Formula  Symmetry  System  Functional  Remark  Result  measured
PtNiAl<sub>2</sub>  Cm  -  TPSS  doubtful: it includes the strain energy of another functional's geometry  formation energy from the elements -0.75 eV atom⁻¹  -
Ca<sub>4</sub>N<sub>2</sub>BrI  R-3m  -  DFT (r2SCAN)  -  atomic volume 21.6 Å3/atom  -
Ge<sub>2</sub>BiSbSe<sub>5</sub>  Cm  +1% uniaxial strain along [100], other dimensions held  evGW@r2SCAN  -  calculated band gap 0.36 eV  -
Zn2Hg2SeTe3  P3m1  -1.6% biaxial strain in the (10-10) plane  DFT (PBEsol)  -  E(ε) − E(0) 3.531 meV atom⁻¹; mean in-plane normal stress in the tension-positive convention -1.223 GPa  -
GaBPSb  I2<sub>1</sub>2<sub>1</sub>2<sub>1</sub>  -  hybrid DFT (HSE06)  -  atomic volume 18.8 Å3/atom  -
2H-NbSe<sub>2</sub>  -  +3% shear strain between [1-100] and [0001]  rVV10  -  lowest optical phonon frequency at Γ (imaginary shown as negative) 14.98 cm^-1  -
Cd<sub>3</sub>HgS<sub>4</sub>  Amm2  -  hybrid DFT (HSE06)  -  calculated direct band gap 1.615 eV  -
Zr<sub>2</sub>MoAg  P4/mmm  -  mBEEF  -  atomic volume 19.2 Å3/atom  -
NiO  R-3m  -3% uniaxial strain along [1-100], other dimensions held  hybrid DFT (HSE06)  doubtful: the k-points may have missed a band edge, or a crossing of bands  calculated band gap 4.61 eV  unstrained NiO (R-3m): band gap 4.0 eV (powder, O K-edge x-ray emission and absorption)
VWS3Se  P3m1, no. 156  -  r2SCAN+rVV10  doubtful: it includes the strain energy of another functional's geometry  formation energy from the elements -0.97 eV atom⁻¹  -
NbWSe<sub>3</sub>Te  P3m1  -  HSE06+D3(BJ)  -  atomic volume 20.6 Å3/atom  -
Ru<sub>3</sub>Ga  Fm-3m  -  DFT-LDA  -  lowest optical phonon frequency at Γ (imaginary shown as negative) 190.5 cm^-1  -
FeNi<sub>2</sub>CuN  P4/mmm  -  DFT (PBEsol)  -  atomic volume 10.2 Å3/atom  -
Li<sub>5</sub>BiF<sub>8</sub>  C2/m  -  SevenNet-0 (machine-learned potential)  -  atomic volume 12.0 Å3/atom  -
SrPd<sub>2</sub>SiP  I4mm  -  MS1  -  formation energy from the elements -0.77 eV atom⁻¹  -
YBiV<sub>2</sub>O<sub>8</sub>  I-4m2  -  DFT (PBEsol)  -  lowest optical phonon frequency at Γ (imaginary shown as negative) 76.89 cm^-1; direction-averaged optical dielectric constant 5.058; directionally averaged long-wavelength refractive index 2.249; birefringence (n<sub>e</sub> − n<sub>o</sub>) 0.280  -